DFT results

Task: estimate the GW (G₀W₀@PBEsol) result for antifluorite Na2S.
Answer: theoretical smallest direct gap 4.208 eV

Task: estimate the PBE result for NaCl-type SrSe (-2.4% uniaxial strain along [110]).
Answer: theoretical smallest direct gap 2.579 eV
Measurements on unstrained SrSe (NaCl structure, Fm-3m) find a smallest direct gap of 4.47 eV (2 K, at X).

Task: estimate the r²SCAN result for tetragonal Ca2ZnN2 (I4/mmm).
Answer: theoretical smallest direct gap 1.359 eV
As measured, Ca2ZnN2 (I4/mmm) has a smallest direct gap of 1.9 eV (crystalline Ca2ZnN2, powder).

Task: estimate the LDA result for wurtzite MgTe.
Answer: theoretical smallest direct gap 2.493 eV
Experiment gives it a band gap of 3.49 eV (β, wurtzite, direct).

Task: estimate the revPBE result for trigonal SbCuS2 (P3m1).
Answer: theoretical smallest direct gap 0.407 eV
As measured, SbCuS2 (orthorhombic chalcostibite, Pnma) has a smallest direct gap of 1.41 eV (powder, UV-VIS-NIR diffuse reflectance).

Task: estimate the HSE06 result for fluorite-type SnO2 (Fm-3m).
Answer: theoretical smallest direct gap 2.997 eV
Experimentally, SnO2 (P42/mnm) has a band gap of 3.6 eV (300 K, optical).

Q: What does PBE give for tetragonal GaAl2N3 (I4/mmm) (-2.25% biaxial strain in the (100) plane, other dimensions held)?
A: The theoretical smallest direct gap is 3.274 eV.
Measurements on GaAl2N3 (alloy, P63mc) find a band gap of 4.87 eV (film, optical transmittance and reflectance).

Q: What does PBEsol give for MgGeN2 (R3m) (+0.75% biaxial strain in the (0001) plane)?
A: The theoretical smallest direct gap is 0.178 eV.
In the lab, MgGeN2 (Pna21) shows a band gap of 4.28 eV (film, optical transmittance).

Q: What does LDA give for zinc blende CdS?
A: The theoretical smallest direct gap is 0.888 eV.
Experimentally, it has a band gap of 2.4 eV (sphalerite).

Q: What does HSE06 give for trigonal TiSiC2 (P3m1) (-2% uniaxial strain along [0001])?
A: The theoretical smallest direct gap is 1.763 eV.

Task: estimate the B3LYP result for InAl3Sb4 (R3m).
Answer: theoretical smallest direct gap 1.819 eV

Q: What does HSE06@PBE give for trigonal ZnSiN2 (P3m1) (at 1.5 GPa)?
A: The theoretical smallest direct gap is 2.281 eV.